DFT results

Sr₂GeO₄(010) surface (Fddd), thickness t = 7.8 Å by r²SCAN -> electron affinity χ 2.55 eV
Mg₄PdAl, (100)-cut slab, roughly 10 angstroms thick by r²SCAN -> vacuum work function 3.60 eV
TaWO₄ (Cm), neutral antisite tungsten on the tantalum sublattice, simulation box of 36 atoms by HSE12s -> density of states within about 0.4 eV of the Fermi energy 0.157 states/eV per atom
LaTeSe₂O (P4/nmm) by r²SCAN -> a-axis length 4.144 Å, lattice parameter c 13.94 Å, mass density 6.112 g/cm^3, ⟨dNN⟩ 2.568 Å, shortest interatomic distance d_min 2.403 Å
Fe₆Co₃PtNi₂ (P4/mmm) by PBEsol -> bulk modulus K 211 GPa
Ru₃Ni (P-6m2) by HSE06 (remark: doubtful: it includes the strain energy of another functional's geometry) -> E_form 0.14 eV atom⁻¹
Hg₂Zn₅S₆Te (R3m), bismuth substituting for sulfur (site 2 of 6), site fraction 1/18 by GAM (remark: doubtful: the moment doesn't fit the electron count, so bands are partly filled on this k-mesh) -> net spin magnetisation per cell 0.554 μB, largest single-site spin moment (m_max) 0.124 μB
Ta₂Te₃ (P2₁/m), 2D form, N = 2 layers by r2SCAN+D3(BJ) -> ⟨dNN⟩ 2.766 Å, vertical distance between the top and bottom atoms 11.25 Å, average layer spacing d_avg 7.174 Å
Y₆ScGaN₈ (P2/m), neutral interstitial lithium atom, 32 atoms per supercell, pure elements as reference by SevenNet-l3i5 (machine-learned potential) -> defect formation energy 0.25 eV
tetragonal BiOCl (P4/nmm), 2D form, N = 2 layers by rev-vdW-DF2 -> cleaving energy 0.39 J/m^2
PtAg (Pmmn), (010) surface, 9.4 Å film by LDA -> calculated electronic band gap 0.00 eV
TiMo₃S₆Se₂ (Pmm2), neutral antisite sulfur on the selenium sublattice, simulation box of 24 atoms by r2SCAN+D3(BJ) -> density of states within about 0.4 eV of the Fermi energy 0.316 states/eV per atom
beta-As2Te3 (R-3m), sheet, 1 layer by HSE06+D3 -> cleaving energy 0.29 J/m^2
AgInSn(110) surface (F-43m), thickness t = 9.3 Å by PBEsol (remark: doubtful) -> vacuum work function 4.26 eV
hexagonal Ta₂N (P-31m), fluorine substituting for nitrogen (site 1 of 2), site fraction 1/9 by r²SCAN -> energy of substitution 3.04 eV
PrCu₂Si₂(100) surface (I4/mmm), thickness t = 6.0 Å by PBEsol -> E_surf 1.72 J/m^2
Nb₂VMo (Fm-3m) by r2SCAN+rVV10 -> density of states within about 0.4 eV of the Fermi energy 1.210 states/eV per atom
In₇GaAl₂P₆As₄ (C2) by r2SCAN+D3(BJ) -> calculated electronic band gap 1.15 eV
Mn₂Fe₃Pd(010) surface (C2/m), thickness t = 5.3 Å by PBEsol (remark: doubtful) -> magnetization M 1.76 μB/atom
orthorhombic BaSi₂ (Pnma), fluorine substituting for silicon (site 1 of 3), 3.12% F substitution by HSE06 (remark: doubtful: the result may have an error that comes from the set-up or the analysis) -> largest single-site spin moment (m_max) 0.119 μB
2H-NbS2 (P63/mmc), Si substituting for S, 1 in 16 by LDA -> density of states within about 0.4 eV of the Fermi energy 0.495 states/eV per atom
BaScSi (P4/nmm) by PET-OMat-S (machine-learned potential) -> E_form -0.47 eV atom⁻¹
clinopyroxene MgGeO₃ (C2/c) by vdW-DF-cx -> calculated largest gap near EF 2.835 eV, calculated HOMO-LUMO gap 2.835 eV; vs measured: MgGeO3 (Pbca): optical gap = 5.68 eV (polycrystal, 295 K, diffuse reflectance)
Ti₅Si₃ (P6₃/mcm) by optPBE-vdW -> density of states within about 0.4 eV of the Fermi energy 0.728 states/eV per atom
UIrAl(10-10) surface (P-62m), thickness t = 17.7 Å by PBEsol -> ⟨dNN⟩ 2.667 Å, film thickness (nucleus to nucleus) 16.40 Å, shortest interatomic distance d_min 2.533 Å
Ca₃Mg₂Al, (110)-cut slab, roughly 11 angstroms thick by SCAN+rVV10 -> density of states within about 0.2 eV of the Fermi energy 0.774 states/eV per atom
Au₅In₂(100) surface (C2/c), thickness t = 13.1 Å by HSE06 -> vacuum work function 4.47 eV
Mg₂Au₉(001) surface (C2/m), thickness t = 12.4 Å by HSE06 -> density of states within about 0.2 eV of the Fermi energy 0.253 states/eV per atom
Hf₂FeCu (Fm-3m) by TASK -> density of states within about 0.4 eV of the Fermi energy 0.745 states/eV per atom, spin polarisation near the Fermi level -31.92 %, largest single-site spin moment (m_max) 2.146 μB
Ti₄N₃ (I4/mmm) by GFN1-xTB (tight binding) -> c44 85.76 GPa, isotropic Poisson ratio (VRH) 0.349
Zr₄Pt₄SnGeSi₂ (Pm) by HSE06 -> E_form -1.20 eV atom⁻¹
TeSO₄ (Ima2) by MACE-MPA-0 (machine-learned potential) (remark: without LO-TO splitting) -> top zone-centre optical mode 879 cm-1